DFT results

Calculations on ordered PbSe$_{0.8}$Te$_{0.2}$ in R$\bar{3}$m with PBEsol yield an E$_f$ of -0.50 eV/atom. With PBEsol+DMFT, we obtain for Ba$_2$TcH$_7$ in Cm (+6.75% shear deformation between [001] and [010]) a computed electronic band gap of 1.60 eV. With PBEsol, we obtain for ScTiSnN in P$\bar{3}$m1 a lowest zone-centre optic mode frequency (negative when imaginary) of 66.31 cm⁻¹, a basal-plane resistivity due to electron-phonon scattering at room temperature of 14.44 micro-ohm cm, a 300 K lattice-scattering resistivity along c of 59.30 micro-ohm cm, an EPC constant λ of 0.275 and a conduction-electron mean free path at room temperature of 8.713 nm. With optB88-vdW, we obtain for Ti$_3$Mo$_2$ in R$\bar{3}$m a cell volume per atom of 16.2 A^3/atom. Calculations on ordered Sr$_{0.5}$Ca$_{0.5}$Au in Fm$\bar{3}$m with PBEsol yield a lowest zone-centre optic mode frequency (negative when imaginary) of 46.55 cm⁻¹, an EPC constant λ of 0.394 and a conduction-electron mean free path at room temperature of 8.247 nm. With PET-MAD-S 1.6+D3(BJ) (machine-learned potential), we obtain for CsSnSe3 in P-1 an E$_f$ of -0.83 eV/atom. Calculations on Pb$_3$CdS$_2$Se$_2$ in R3m (uniaxially strained by -1.5% along [11$\bar{2}$0]) with HSE06 yield a computed electronic band gap of 0.96 eV. With MACE-MPA-0 (machine-learned potential), we obtain for TaRhCoZn in I$\bar{4}$m2 (remark: without LO-TO splitting) an ω$_{max}$(Γ) of 219 cm⁻¹. When LiZnGe (P-6m2) is measured, the volume is 16.49 Å³/atom (diffraction). With SevenNet-l3i5 (machine-learned potential), we obtain for LiZnGe in F$\bar{4}$3m a cell volume per atom of 17.5 A^3/atom. With LDA, we obtain for LaZnAs in P3m1 (in the LaAuAs lattice) a N(E) within ~0.2 eV of E$_F$ of 0.249 states/eV per atom and an avg. Fermi velocity v$_F$ of 3.362 10⁵ m/s. With LDA, we obtain for GaAl2BSb4 in Pm a m$_e$* of 0.21 m0. With MACE-MPA-0 (machine-learned potential), we obtain for RbScZnBr$_6$ in P312 a cell volume per atom of 36.5 A^3/atom. With WC, we obtain for rhombohedral RbLi2Bi intermetallic in R-3m, No. 166 a computed electronic band gap of 0.15 eV. In the lab, CuAlCl4 (P-42c) shows an optical gap of 4.3 eV (powder, diffuse reflectance edge). Calculations on cuprous aluminum tetrachloride (CuAlCl$_4$) in I$\bar{4}$ with r2SCAN yield a computed electronic band gap of 3.21 eV. With SCAN+rVV10, we obtain for Sr$_2$InO$_3$Cl in P4/nmm a hole conductivity effective mass (directional harmonic mean) of 0.841 m0. With PBEsol, we obtain for ordered GaP$_{0.6}$Sb$_{0.4}$ in R3m (uniaxially strained by +0.8% along [11$\bar{2}$0]) a cell volume per atom of 23.4 A^3/atom. Calculations on ScBiSb$_2$Se$_2$Te$_4$ in Pm (under biaxial strain of +1% in the (010) plane) with HSE06+D3(BJ) yield a computed electronic band gap of 1.02 eV. Calculations on Ba$_2$PtZnSb$_2$ in Amm2 with MACE-MPA-0 (machine-learned potential) yield a cell volume per atom of 31.2 A^3/atom. With GFN1-xTB (tight binding), we obtain for InGa$_3$P$_3$Sb in R3m (remark: without LO-TO splitting) an ω$_{max}$(Γ) of 355 cm⁻¹. With r2SCAN, we obtain for W$_2$SiP in P4mm a lattice parameter a of 3.149 Å, a c of 5.601 Å, a ρ of 12.76 g cm⁻³ and an average nearest-neighbor distance ⟨d$_{NN}$⟩ of 2.506 Å. With r2SCAN, we obtain for CaZrIr$_2$ in P4/mmm (under biaxial strain of -1.5% in the (001) plane) a lattice parameter a of 3.192 Å, a c of 7.256 Å, a ρ of 11.59 g cm⁻³, an average nearest-neighbor distance ⟨d$_{NN}$⟩ of 2.830 Å, a minimum first-shell coordination distance d$_{min}$ of Ca of 3.042 Å and a longest Ca bond length in the first coordination shell of 3.628 Å. With LC-ωPBE, we obtain for Pb2Ge2STe3 in R3m a cell volume per atom of 29.4 A^3/atom. Calculations on CaNiAgSi2 in I-4m2 (on the lattice of CaNiCuSi2) with PBEsol yield a lowest zone-centre optic mode frequency (negative when imaginary) of 128.3 cm⁻¹. With PBEsol, we obtain for ZrTaNb in P3m1 a lowest zone-centre optic mode frequency (negative when imaginary) of 104.9 cm⁻¹, a basal-plane resistivity due to electron-phonon scattering at room temperature of 66.76 micro-ohm cm, a 300 K lattice-scattering resistivity along c of 46.21 micro-ohm cm, an EPC constant λ of 1.397 and a conduction-electron mean free path at room temperature of 1.683 nm.